Computed values

sodium tetrachloroindate (space group I-4, #82) by r2SCAN => conduction-band effective mass 0.73 m_0
WC-type zirconium monosulfide by RPA@r2SCAN => formation energy -1.91 eV/atom
RbVI$_3$ (space group P6$_3$/mmc, #194) by B3LYP (remark: not the ground state) => magnetic moment per atom 0.60 μB/atom
Ga$_5$B$_3$As$_8$ (space group R3m, #160) by r2SCAN (remark: without LO-TO splitting) => highest optical phonon frequency at Γ 644 cm-1
TiPdP (space group P-62m, #189) by PBEsol => min. optical phonon freq. at Γ (imag. as negative) 122.1 cm-1, phonon-limited basal-plane resistivity at 300 K 131.3 μΩ-cm, c-axis electron-phonon resistivity at 300 K 102.8 μΩ-cm, λ 0.732, electronic mean free path ℓ at 300 K 1.667 nm
Ir$_3$CuAl$_4$ (space group P4/mmm, #123) by PBEsol => density of states within about 0.2 eV of the Fermi energy 0.327 states/eV per atom, modulus of rigidity (Hill average) 85.67 GPa, VRH-averaged elastic modulus E 226.9 GPa, stiffness matrix element C11 355.4 GPa, stiffness matrix element C12 106.4 GPa, stiffness matrix element C13 182.4 GPa
MgSc$_2$Pd$_3$ (space group P4/mmm, #123) by r2SCAN => V/N 17.2 Å³/atom
Y4PdZn2Al (space group R-3m) by PET-OMat-S (machine-learned potential) => B$_0$ 67 GPa
WPdCo (space group Cmcm, #63) by r2SCAN => density 14.51 g/cm³, average distance from each atom to its closest neighbor 2.560 angstrom, lattice parameter along the a axis 2.696 angstrom, cell parameter along the b axis 13.87 angstrom, c-axis lattice parameter 4.276 angstrom, ⟨d⟩ from the Co site to its 12 NNs 2.613 angstrom
face-centered cubic platinum by GFN1-xTB (tight binding) => V/N 17.3 Å³/atom; vs measured: volume = 15.09 Å³/atom (diffraction)
La$_4$S$_2$TeSeH$_4$ (space group C2/m, #12), (010) in-plane biaxial strain of -0.75% by LDA => computed electronic band gap 1.73 eV
ordered Ba$_{0.75}$Ca$_{0.25}$ (space group P4/mmm, #123) by PBEsol => c-axis Drude plasma frequency 2.432 eV, ρλ perpendicular to the c-axis 25.99 10⁻¹⁶ Ω m², out-of-plane (c-axis) ρλ product 23.17 10⁻¹⁶ Ω m²